Computed values

## GeSi3O8 (C2), (001) plane strained biaxially by -1%
rigid-ion Morse (force field) results
cell volume per atom: 14.1 Å³ per atom

## InGaAl2N4 (Pm), (010) plane strained biaxially by +1.2%
PBEsol results
cell volume per atom: 12.1 Å³ per atom

## Ti8Si5Ge3 (Pm), (001) plane strained biaxially by +2%
PBEsol results
cell volume per atom: 14.7 Å³ per atom

## rock-salt ZrS (Fm-3m)
LDA results
cell volume per atom: 17.0 Å³ per atom
measured: ZrS (P4/nmm): volume = 19.88 Å³/atom (diffraction)